Calculated properties

Formula & Symmetry & Method & Shear modulus G [GPa] & Young's modulus [GPa] & expt. \\
\hline
ZrN & P63/mmc & r²SCAN & 175 & 427 & ZrN (fcc, Fm-3m): Young's modulus = 510 GPa; ZrN (rock salt, Fm-3m): shear modulus = 153 GPa (average shear modulus) \\
Y$_2$Hf$_2$Cu$_2$O & I4/mmm, tetragonal & r²SCAN & 55 & 142 & - \\
V5CuB6 & Amm2 & r²SCAN & 211 & 501 & - \\
LiGa$_2$VN$_4$ & Pmn2$_1$, orthorhombic & PBEsol & 71 & 182 & - \\
Mn5Co4B2 & I41/amd & r²SCAN & 132 & 324 & - \\
ZrTiAl6 & P4/mmm & PBEsol & 90 & 212 & - \\
Th$_3$GeO$_4$ & R$\bar{3}$m, rhombohedral & r²SCAN & 78 & 199 & - \\
Ga$_2$Ti$_2$O$_7$ & C2/m, monoclinic & r²SCAN & 66 & 174 & - \\
Mn2Fe3Ge & P63/mmc & r²SCAN & 77 & 191 & - \\
Ta$_3$MoNi$_2$B$_4$ & Cm, monoclinic & r²SCAN & 204 & 497 & - \\
spinel Sn$_2$GeN$_4$ & - & r²SCAN & 136 & 334 & - \\
gupeiite (triiron silicide) & - & r²SCAN & 50 & 137 & shear modulus = 88 GPa (experimental value quoted from Rausch and Kayser), Young's modulus = 228 GPa (experimental value quoted from Rausch and Kayser) \\
Zr9O10 & C2 & r²SCAN & 127 & 316 & - \\
Ta$_2$N$_3$F & P2$_1$, monoclinic & r²SCAN & 117 & 301 & - \\
LaRuGeF & P4/nmm, tetragonal & r²SCAN & 52 & 134 & - \\
MnTi$_3$N$_4$ & I4/mmm, tetragonal & r²SCAN & 178 & 435 & - \\
Ta$_4$NiP & Pmc2$_1$, orthorhombic & r²SCAN & 90 & 240 & - \\
YU$_2$C$_3$ & I4/mmm, tetragonal & r²SCAN & 77 & 198 & - \\
YB3 & Pmc21 & r²SCAN & 132 & 312 & - \\
TaVC & P3m1 & r²SCAN & 126 & 323 & - \\
RhPtBe$_4$ & F222, orthorhombic & r²SCAN & 94 & 243 & - \\
CoNiSi$_4$ & R$\bar{3}$m, rhombohedral & r²SCAN & 89 & 230 & - \\
MgPd$_{11}$P$_2$ & P4/mmm, tetragonal & r²SCAN & 55 & 149 & - \\
Al5MoO9 & P-3 & r²SCAN & 150 & 375 & - \\
AgAu8In2 & Immm & r²SCAN & 16 & 46 & - \\
BeGa$_5$SiBAs$_8$ & P$\bar{4}$2m, tetragonal & r²SCAN & 57 & 138 & - \\
Ti7SnO & P3m1 & r²SCAN & 38 & 105 & - \\
Ti$_3$TaO & Pm$\bar{3}$m, cubic & r²SCAN & 84 & 217 & - \\
WO3 & P4/nmm & r²SCAN & 97 & 244 & - \\
D022 VAl3 & I4/mmm & r²SCAN & 111 & 260 & - \\
Ti6SnO & P63/m & r²SCAN & 76 & 191 & - \\
LiCuMg$_3$S$_4$ & R3m, rhombohedral & r²SCAN & 48 & 120 & - \\